Simulation summary

DFT-PBEsol run on Mg₃ZnS₄ (P-6m2, #187) finished: a = 4.220 angstrom, cell parameter along the c axis = 10.57 angstrom, mass per unit volume = 2.713 g cm⁻³, mean distance to the closest neighbouring atom = 2.437 angstrom
PBE+D3(BJ) run on BiNbC₂ (P6₃mc, #186), at 2 GPa finished: a = 3.437 angstrom, cell parameter along the c axis = 13.85 angstrom, mass per unit volume = 7.636 g cm⁻³, mean distance to the closest neighbouring atom = 2.109 angstrom, minimum first-shell coordination distance d_min of C = 2.047 angstrom, longest center-to-vertex distance in the C coordination polyhedron = 2.293 angstrom
PBE+D3(BJ) run on HfPtS₂Se₂ (P2/m, #10) finished: a = 5.877 angstrom, unit-cell parameter b = 3.666 angstrom, cell parameter along the c axis = 5.991 angstrom, mass per unit volume = 7.696 g cm⁻³, mean distance to the closest neighbouring atom = 2.491 angstrom, β (conventional cell) = 95.44 °
DFT-PBE run on DyFe3Zn2 (P6/mmm) finished: a = 8.747 angstrom, cell parameter along the c axis = 4.175 angstrom
DFT-PBE run on AgZn₂InSe₄ (Cm, #8) finished: a = 14.01 angstrom, unit-cell parameter b = 4.173 angstrom, cell parameter along the c axis = 7.264 angstrom, mass per unit volume = 5.306 g cm⁻³, mean distance to the closest neighbouring atom = 2.516 angstrom, β (conventional cell) = 99.45 °
DFT-PBEsol run on Mg₂CdZnS₄ (Pm, #6) finished: a = 6.873 angstrom, unit-cell parameter b = 3.969 angstrom, cell parameter along the c axis = 6.913 angstrom, mass per unit volume = 3.316 g cm⁻³, mean distance to the closest neighbouring atom = 2.392 angstrom, β (conventional cell) = 109.7 °
DFT-PBEsol run on W₂MoN₃ (P-6m2, #187), +1% biaxial strain in the (0001) plane finished: a = 2.872 angstrom, cell parameter along the c axis = 8.531 angstrom, mass per unit volume = 13.78 g cm⁻³, mean distance to the closest neighbouring atom = 2.163 angstrom, minimum first-shell coordination distance d_min of W = 2.141 angstrom, longest center-to-vertex distance in the W coordination polyhedron = 2.188 angstrom
PBE+U run on Rb₄MnGe₂O₇ (P-1, #2) finished: a = 6.606 angstrom, unit-cell parameter b = 7.187 angstrom, cell parameter along the c axis = 7.384 angstrom
DFT-PBEsol run on CdNi₂O₄ (Fd-3m, #227), spins ferromagnetic finished: a = 8.436 angstrom, mass per unit volume = 6.501 g cm⁻³, mean distance to the closest neighbouring atom = 1.975 angstrom
rev-vdW-DF2 run on Sn₃Si₃C₄Ge₂ (P3m1, #156) finished: a = 3.179 angstrom, cell parameter along the c axis = 22.69 angstrom, mass per unit volume = 5.298 g cm⁻³, mean distance to the closest neighbouring atom = 2.100 angstrom
DFT-r2SCAN run on Ga₆N₃P₂As (P3m1, #156), +2.4% biaxial strain in the (0001) plane finished: a = 3.628 angstrom, cell parameter along the c axis = 17.41 angstrom, mass per unit volume = 4.997 g cm⁻³, mean distance to the closest neighbouring atom = 2.102 angstrom, minimum first-shell coordination distance d_min of As = 2.349 angstrom, longest center-to-vertex distance in the As coordination polyhedron = 2.457 angstrom
DFT-PBEsol run on SnSi₇C₈ (P3m1, #156) finished: a = 3.137 angstrom, cell parameter along the c axis = 20.62 angstrom, mass per unit volume = 3.886 g cm⁻³, mean distance to the closest neighbouring atom = 1.895 angstrom
DFT-PBE run on PrNbNi₁₁ (Imm2, #44) finished: a = 4.708 angstrom, unit-cell parameter b = 8.357 angstrom, cell parameter along the c axis = 8.442 angstrom
DFT-PBEsol run on NiPtCd₂Al₈ (P2/m, #10), +0.75% biaxial strain in the (001) plane finished: a = 7.361 angstrom, unit-cell parameter b = 4.213 angstrom, cell parameter along the c axis = 7.462 angstrom, mass per unit volume = 5.286 g cm⁻³, mean distance to the closest neighbouring atom = 2.475 angstrom, minimum first-shell coordination distance d_min of Pt = 2.460 angstrom
DFT-PBEsol run on lithium iron phosphate (LiFePO₄) (I-4, #82), spins ferromagnetic finished: a = 4.309 angstrom, cell parameter along the c axis = 8.994 angstrom, mass per unit volume = 3.138 g cm⁻³, mean distance to the closest neighbouring atom = 1.675 angstrom [experimental value: LiFePO4 (olivine, Pnma): density = 3.6 g/cm³ (theoretical density)]
DFT-PBEsol run on MnFe2Si (Fm-3m) finished: a = 5.520 angstrom, mass per unit volume = 7.688 g cm⁻³, mean distance to the closest neighbouring atom = 2.390 angstrom, minimum first-shell coordination distance d_min of Mn = 2.390 angstrom, longest center-to-vertex distance in the Mn coordination polyhedron = 2.390 angstrom [experimental value: a = 5.663 Å (L21, 298 K)]
DFT-PBEsol run on ZrSi₂O₆ (C222, #21), at 2 GPa finished: a = 5.153 angstrom, unit-cell parameter b = 9.816 angstrom, cell parameter along the c axis = 5.975 angstrom, mass per unit volume = 2.674 g cm⁻³, mean distance to the closest neighbouring atom = 1.651 angstrom
DFT-PBEsol run on thallium hexafluorosilicate (Tl₂SiF₆) (Fm-3m, #225), -1% biaxial strain in the (111) plane finished: a = 8.391 angstrom, mass per unit volume = 6.195 g cm⁻³, mean distance to the closest neighbouring atom = 1.986 angstrom, minimum first-shell coordination distance d_min of F = 1.705 angstrom, longest center-to-vertex distance in the F coordination polyhedron = 1.705 angstrom, lattice strain perpendicular to the (111) planes = 1.312 % [experimental value: unstrained Tl2SiF6 (Fm-3m): a = 8.563 Å (293 K, powder X-ray diffraction), density = 5.72 g/cm³]
rVV10 run on ScGe₂GaTe₅ (P3m1, #156) finished: a = 4.182 angstrom, cell parameter along the c axis = 17.61 angstrom, mass per unit volume = 5.591 g cm⁻³, mean distance to the closest neighbouring atom = 2.874 angstrom
PBE+D3(BJ) run on NbWS₃Te (P3m1, #156), -3% biaxial strain in the (0001) plane finished: a = 3.132 angstrom, cell parameter along the c axis = 12.97 angstrom, mass per unit volume = 7.546 g cm⁻³, mean distance to the closest neighbouring atom = 2.493 angstrom, minimum first-shell coordination distance d_min of Te = 2.894 angstrom, longest center-to-vertex distance in the Te coordination polyhedron = 2.894 angstrom
DFT-PBE run on CdZnO₂ (P3m1, #156), -1.5% biaxial strain in the (0001) plane finished: a = 3.363 angstrom, cell parameter along the c axis = 17.37 angstrom, mass per unit volume = 6.141 g cm⁻³, mean distance to the closest neighbouring atom = 2.050 angstrom, minimum first-shell coordination distance d_min of O = 1.958 angstrom, longest center-to-vertex distance in the O coordination polyhedron = 2.209 angstrom
DFT-PBEsol run on MnCoNi₂ (Pmmm, #47), -0.8% uniaxial strain along [100] finished: a = 2.442 angstrom, unit-cell parameter b = 3.521 angstrom, cell parameter along the c axis = 4.937 angstrom, mass per unit volume = 9.047 g cm⁻³, mean distance to the closest neighbouring atom = 2.428 angstrom, minimum first-shell coordination distance d_min of Ni = 2.415 angstrom
DFT-PBEsol run on CoCu (P63/mmc), -0.8% uniaxial strain along [1-100] finished: a = 2.443 angstrom, cell parameter along the c axis = 8.338 angstrom, mass per unit volume = 9.381 g cm⁻³, mean distance to the closest neighbouring atom = 2.443 angstrom, minimum first-shell coordination distance d_min of Co = 2.443 angstrom, longest center-to-vertex distance in the Co coordination polyhedron = 2.522 angstrom
DFT-PBEsol run on lanthanum diantimonide (LaSb₂) (Cmce, #64), -2.4% biaxial strain in the (001) plane finished: a = 6.171 angstrom, unit-cell parameter b = 6.056 angstrom, cell parameter along the c axis = 18.57 angstrom, mass per unit volume = 7.319 g cm⁻³, mean distance to the closest neighbouring atom = 2.998 angstrom, minimum first-shell coordination distance d_min of Sb = 2.810 angstrom [experimental value: LaSb2 (Cmce): a = 6.32, b = 6.17, c = 18.57 Å (powder, 300 K, X-ray diffraction, on the paper's own axes)]